Simulation summary

When PuFeAl in C2/m is calculated with DFT (r2SCAN), the largest atomic moment is 4.39 μB, the magnetisation is 0.73 T and the size of the spin polarisation at Fermi level is 57 %.
When SiTi2 in I4/mmm is calculated with DFT (r2SCAN), the largest atomic moment is 0.49 μB, the magnetisation is 0.00 T, the size of the spin polarisation at Fermi level is 0.00 % and the lead of parallel spins over the best other order is -12 meV per magnetic atom.
When Ge3Sc10Te3 in P-62m is calculated with DFT (r2SCAN), the largest atomic moment is 0.38 μB, the magnetisation is 0.11 T, the size of the spin polarisation at Fermi level is 11 % and the lead of parallel spins over the best other order is 7 meV per magnetic atom.
We ran r²SCAN+U on Ca4MnFe3O10 in P21/c (remark: the magnetic order is undecided) and found that its largest atomic moment is 3.86 μB and its lead of parallel spins over the best other order is -160 meV per magnetic atom.
We ran DFT (r2SCAN) on Ba3Ir2NiO9 in P6_3/mmc and found that its largest atomic moment is 1.73 μB, its magnetisation is 0.34 T, its size of the spin polarisation at Fermi level is 100 % and its lead of parallel spins over the best other order is 17 meV per magnetic atom.
When Bi6O27Ru8Zn2 in C2 is calculated with DFT (r2SCAN), the largest atomic moment is 0.99 μB, the magnetisation is 0.00 T and the size of the spin polarisation at Fermi level is 55 %.
We ran DFT (r2SCAN) on Cr3S4-type FeTi2S4 in C2/m and found that its largest atomic moment is 3.05 μB, its magnetisation is 0.21 T, its size of the spin polarisation at Fermi level is 65 % and its lead of parallel spins over the best other order is 9 meV per magnetic atom.
When EuO4Y2 in Fd-3m is calculated with DFT (r2SCAN), the largest atomic moment is 6.59 μB, the magnetisation is 0.00 T and the lead of parallel spins over the best other order is -3 meV per magnetic atom.
We ran r²SCAN+U on BaFe4Mn2O11 in Cc and found that its largest atomic moment is 3.95 μB, its magnetisation is 0.36 T and its lead of parallel spins over the best other order is -150 meV per magnetic atom.
We ran hybrid DFT (HSE06) on NaPdF3 in Pnma and found that its largest atomic moment is 1.41 μB, its magnetisation is 0.00 T and its lead of parallel spins over the best other order is -109 meV per magnetic atom.
When InTi in P4/mmm is calculated with DFT (r2SCAN), the largest atomic moment is 1.08 μB, the magnetisation is 0.00 T, the size of the spin polarisation at Fermi level is 0.00 % and the lead of parallel spins over the best other order is -21 meV per magnetic atom.
When NpSb in P4/mmm is calculated with DFT (r2SCAN), the largest atomic moment is 4.08 μB, the magnetisation is 0.92 T and the size of the spin polarisation at Fermi level is 63 %. Experiment gives NpSb (Fm-3m) an ordered moment of 2.5 μB (polycrystal, for Np).
We ran DFT (r2SCAN) on Ho5Sb2Tl2 in Cmce (remark: 4f moments left out; the magnetic order is undecided) and found that its largest atomic moment is 0.08 μB, its magnetisation is 0.04 T, its size of the spin polarisation at Fermi level is 63 % and its lead of parallel spins over the best other order is 3 meV per magnetic atom.
We ran DFT (r2SCAN) on BrCa2FeO3 in P4/nmm and found that its largest atomic moment is 3.60 μB, its magnetisation is 0.00 T and its lead of parallel spins over the best other order is -276 meV per magnetic atom.
When BiGe2Sr5 in I4/mcm is calculated with DFT (r2SCAN) (remark: the magnetic order is undecided), the largest atomic moment is 0.05 μB, the magnetisation is 0.04 T and the size of the spin polarisation at Fermi level is 41 %.
We ran DFT (r2SCAN) on AuCrSe2 in R-3m and found that its largest atomic moment is 2.89 μB, its magnetisation is 0.00 T and its lead of parallel spins over the best other order is -3 meV per magnetic atom.
When Ce2In3Ge3 in P1 is calculated with DFT (r2SCAN) (remark: the magnetic order is undecided), the largest atomic moment is 1.06 μB, the magnetisation is 0.00 T and the size of the spin polarisation at Fermi level is 0.00 %.
We ran DFT (r2SCAN) on BFe3 in Cmcm and found that its largest atomic moment is 2.74 μB, its magnetisation is 2.13 T, its size of the spin polarisation at Fermi level is 15 % and its lead of parallel spins over the best other order is 131 meV per magnetic atom. Measurements on BFe3 (tetragonal, I-4) find a saturation magnetisation of 1.62 T (298 K).
When Al3NiZr2 in R-3m is calculated with DFT (r2SCAN), the largest atomic moment is 0.43 μB, the magnetisation is 0.00 T, the size of the spin polarisation at Fermi level is 0.00 % and the lead of parallel spins over the best other order is -10 meV per magnetic atom.
We ran r²SCAN+rVV10 on CoTa8 in I4/mmm (remark: the magnetic order is undecided) and found that its largest atomic moment is 1.39 μB, its magnetisation is 0.03 T, its size of the spin polarisation at Fermi level is 8 % and its lead of parallel spins over the best other order is 4 meV per magnetic atom.
When FeCo4Al in C2/m is calculated with DFT (r2SCAN), the largest atomic moment is 2.99 μB, the magnetisation is 1.65 T, the size of the spin polarisation at Fermi level is 60 % and the lead of parallel spins over the best other order is 58 meV per magnetic atom.
When AlCr3Mn2Se8 in R-3m is calculated with DFT (r2SCAN), the largest atomic moment is 4.24 μB, the magnetisation is 0.73 T and the lead of parallel spins over the best other order is 3 meV per magnetic atom.
We ran DFT (r2SCAN) on Sc7Al3 in Cmmm (remark: the magnetic order is undecided) and found that its largest atomic moment is 0.35 μB, its magnetisation is 0.00 T, its size of the spin polarisation at Fermi level is 0.00 % and its lead of parallel spins over the best other order is 0.0 meV per magnetic atom.
When NiTi3Zn2 in P4mm is calculated with DFT (r2SCAN) (remark: the magnetic order is undecided), the largest atomic moment is 0.32 μB, the magnetisation is 0.00 T, the size of the spin polarisation at Fermi level is 0.00 % and the lead of parallel spins over the best other order is -1 meV per magnetic atom.